First-principles data

At the DFT-r2SCAN level, NaMn₂N₃ [Cmc2₁, No. 36] shows a ΔEf of -0.4 eV/atom.
According to r2SCAN+rVV10, ScSn₃ [Pm3̄m, No. 221] (no spin) has a ΔEf of -0.3 eV/atom.
At the DFT-r2SCAN level, K2Cu2ThS4 [C2/m] shows a ΔEf of -1.4 eV/atom.
At the r2SCAN+rVV10 level, Sc₄BSe₃ [R3̄m, No. 166] shows a ΔEf of -1.5 eV/atom.
At the r2SCANh level, ordered Ge₀.₃₁₂₅Si₀.₆₈₇₅ [P1, No. 1] shows a ΔEf of 0.0 eV/atom.
According to DFT-r2SCAN, K₂GeOS₂ [Cmc2₁, No. 36] has a ΔEf of -1.4 eV/atom.
At the DFT-r2SCAN level, Ag₂InTe₃ [Cc, No. 9] shows a ΔEf of -0.2 eV/atom.
At the DFT-r2SCAN level, PrNi₂Ge₂ [I4/mmm, No. 139] shows a ΔEf of -0.7 eV/atom.
At the r2SCAN+D4 level, Y₂OS₂ [P2₁/c, No. 14] shows a ΔEf of -3.0 eV/atom.
According to DFT-HSE06, low-pressure magnesium boron nitride has a ΔEf of -0.9 eV/atom.
According to MS2, MoRu₇ [P6̄m2, No. 187] has a ΔEf of 0.0 eV/atom.
According to r2SCAN+U, La2FeCrO6 [P21/c] has a ΔEf of -3.0 eV/atom.
According to DFT-r2SCAN, Er₄Ni₁₅BeIn₄ [R3m, No. 160] (no spin) has a ΔEf of -0.4 eV/atom.
At the DFT-r2SCAN level, Mg₂Pd₈Sb [C2/m, No. 12] shows a ΔEf of -0.5 eV/atom.
When Y3Al5O12 (Ia-3d) is measured, the formation enthalpy is -7177 kJ/mol (298 K, calorimetry). According to DFT-r2SCAN, YAG (YAG) has a ΔEf of -3.6 eV/atom.
According to DFT-r2SCAN, Sm₂Ir₂Ge [Immm, No. 71] has a ΔEf of -0.9 eV/atom.
At the DFT-r2SCAN level, SrLaCuS₃ [Cmcm, No. 63] shows a ΔEf of -1.9 eV/atom.
According to r2SCAN+rVV10, Ag2PbHgSe3S [Cm] has a ΔEf of -0.2 eV/atom.
According to DFT-r2SCAN, Gd₇LuGa₈O₂₄ [Cm, No. 8] has a ΔEf of -2.9 eV/atom.
At the r2SCAN+rVV10 level, YMnIr [Pnma, No. 62] shows a ΔEf of -0.7 eV/atom.
At the DFT-r2SCAN level, Sr₂MgAl₃ [Cm, No. 8] shows a ΔEf of -0.2 eV/atom.
According to r2SCAN+rVV10, CdAu₂SiSe₂S₂ [C2, No. 5] has a ΔEf of -0.3 eV/atom.
According to HSEsol, BaCoSiO₄ (barium cobalt orthosilicate) [P6₃, No. 173] has a ΔEf of -2.7 eV/atom.
At the DFT-r2SCAN level, Sc₂Ti₂O₇ [Fd3̄m, No. 227] shows a ΔEf of -3.5 eV/atom.
According to r2SCAN+rVV10, RbErS2 [R-3m] has a ΔEf of -2.2 eV/atom.
According to DFT-HSE06, SrV₂O₆ (strontium metavanadate) [Pnma, No. 62] has a ΔEf of -2.7 eV/atom.
At the DFT-r2SCAN level, Nb3Se4 [P63/m] shows a ΔEf of -1.0 eV/atom.
At the DFT-r2SCAN level, ThCu2Zn9 [I41/amd] shows a ΔEf of -0.3 eV/atom.
At the DFT-r2SCAN level, CsLaMnSe₃ [Cmcm, No. 63] shows a ΔEf of -1.7 eV/atom.
When W2O5 (phase not stated) is measured, the formation enthalpy is -1410 kJ/mol (298 K). According to DFT-r2SCAN, W₂O₅ (tungsten pentoxide) [P2/m, No. 10] has a ΔEf of -2.2 eV/atom.
At the DFT-r2SCAN level, Hf₃Ti₂Ge₃ [P6₃/mcm, No. 193] shows a ΔEf of -0.8 eV/atom.
At the DFT-r2SCAN level, In₃VO₆ [Ia3̄, No. 206] shows a ΔEf of -2.0 eV/atom.